1. FeMo2S4 in C2/c: DFT (r2SCAN) net magnetic moment 0.00 μB per atom
2. tetragonal Sr<sub>2</sub>Ni<sub>4</sub>GeP<sub>3</sub> in P-4m2, tetragonal: DFT (r2SCAN) interband ε2 (3 eV) 5.0, interband ε2 (5 eV) 8.8
3. Cs3SiF7 in P4/mbm: DFT (r2SCAN) mean electron effective mass 0.46 electron masses
4. rhombohedral BiMg<sub>2</sub>InO<sub>6</sub> in R3, rhombohedral: r²SCAN shifted to the HSE06 gap refractive index at 589 nm (across c) 2.21, refractive index at 589 nm (along c) 2.15
5. tetragonal Ni<sub>12</sub>GeSb<sub>3</sub> in P4/mmm, tetragonal: DFT (r2SCAN) electrons per atom (filled shells, Ni 3d) 8.9, band centre from the Fermi level (filled shells, Ni 3d) -2.11 eV, electrons per atom (filled shells, Ge 4s) 1.5, band centre from the Fermi level (filled shells, Ge 4s) -9.98 eV, electrons per atom (filled shells, Ge 4p) 3.1, band centre from the Fermi level (filled shells, Ge 4p) -5.01 eV
6. orthorhombic CaAgO<sub>2</sub> in Pmma, orthorhombic: hybrid DFT (HSE06) theoretical band gap 0.00 eV
7. CaBeAsF in P4/nmm: DFT (r2SCAN) electrons per atom (filled shells, As 4s) 1.4, band centre from the valence band top (filled shells, As 4s) -10.55 eV, electrons per atom (filled shells, As 4p) 4.1, band centre from the valence band top (filled shells, As 4p) -2.69 eV, electrons per atom (filled shells, F 2p) 5.8, band centre from the valence band top (filled shells, F 2p) -6.55 eV
8. Mg2GaSi in P21/m: DFT (r2SCAN) reflectance (450 nm) 61 %, reflectance (550 nm) 53 %, reflectance (633 nm) 46 %, reflectance (650 nm) 45 %
9. orthorhombic WCo<sub>2</sub>Ir in Cmcm, orthorhombic: DFT (r2SCAN) nearest neighbours (W–Co) 2.53 Å, nearest neighbours (Co–Ir) 2.55 Å
10. rhombohedral SrMoF<sub>6</sub> in R-3, rhombohedral: r²SCAN+U site moments (Mo) 1.12 μB
11. Th2IrI2 in #12: r²SCAN+rVV10 states at the Fermi level 0.53 per eV per atom
12. monoclinic Ru<sub>2</sub>Zn<sub>6</sub>Ge in C2/m, monoclinic: DFT (r2SCAN) mean interband ε2 from 800 to 2500 nm 32
13. cubic Mg<sub>6</sub>Ni<sub>16</sub>As<sub>7</sub> in Fm-3m, cubic: DFT (r2SCAN) bulk modulus 151 GPa
14. Fe3Ni8 in C2/m: DFT (r2SCAN) net magnetic moment 1.31 μB per atom
15. TiNb2In in P4/mmm: DFT (r2SCAN) reflectance (450 nm) 57 %, reflectance (550 nm) 57 %, reflectance (633 nm) 58 %, reflectance (650 nm) 58 %
16. tetragonal Zr<sub>3</sub>Co in I-42m, tetragonal: DFT (r2SCAN) mean Bader basin volume (Zr) 18.6 Å³, mean Bader basin volume (Co) 22.2 Å³
17. monoclinic K<sub>3</sub>Pr<sub>2</sub>AcS<sub>6</sub> in C2/m, monoclinic: hybrid DFT (HSE06) (remark: 4f levels left out) theoretical band gap 3.34 eV
18. monoclinic Sc<sub>6</sub>MgZr<sub>3</sub> in P2<sub>1</sub>/m, monoclinic: DFT (r2SCAN) nearest neighbours (Sc–Zr) 2.89 Å, nearest neighbours (Sc–Mg) 3.05 Å, nearest neighbours (Sc–Sc) 3.20 Å
19. monoclinic ZnFe<sub>2</sub>Cl<sub>8</sub> in C2/m, monoclinic: hybrid DFT (HSE06) theoretical band gap 3.41 eV
20. orthorhombic Y<sub>2</sub>Ga<sub>4</sub>Al<sub>3</sub> in Cmce, orthorhombic: DFT (r2SCAN) plasma frequency 4.13 eV, rms Fermi velocity 6.31 ×10⁵ m/s, resistivity times mean free path 19.5 ×10⁻¹⁶ Ω m², lowest plasma frequency 3.21 eV, highest plasma frequency 4.74 eV, resistivity times mean free path along best axis 15.4 ×10⁻¹⁶ Ω m²
21. orthorhombic strontium metasilicate (SrSiO<sub>3</sub>) in P2<sub>1</sub>2<sub>1</sub>2<sub>1</sub>, orthorhombic: DFT (r2SCAN) gap slope with pressure 82.6 meV/GPa, theoretical gap slope with log volume -5.30 eV, theoretical least direct gap slope with log volume -6.08 eV, hydrostatic bulk modulus 64.2 GPa [experiment: SrSiO3 (Pm-3m): bulk modulus 211 GPa (diamond-anvil cell P-V data)]
22. monoclinic Ag<sub>3</sub>Au<sub>7</sub>Zn<sub>2</sub> in P2/m, monoclinic: DFT (r2SCAN) plasma frequency 6.39 eV, rms Fermi velocity 10.0 ×10⁵ m/s, resistivity times mean free path 12.8 ×10⁻¹⁶ Ω m², lowest plasma frequency 4.74 eV, highest plasma frequency 7.23 eV, resistivity times mean free path along best axis 10.1 ×10⁻¹⁶ Ω m²
23. WRh2Zn in P4/mmm: DFT (r2SCAN) (remark: metallic, and in good metals electrons carry most of the heat) bulk over shear modulus 2.00, longitudinal sound speed 5.45 km/s, transverse sound speed 2.99 km/s, mean sound speed 3.33 km/s, Debye temperature 411 K, minimum lattice thermal conductivity 1.1 W/(m K)
24. orthorhombic SrMgAl in Imma, orthorhombic: DFT (r2SCAN) bulk modulus 37 GPa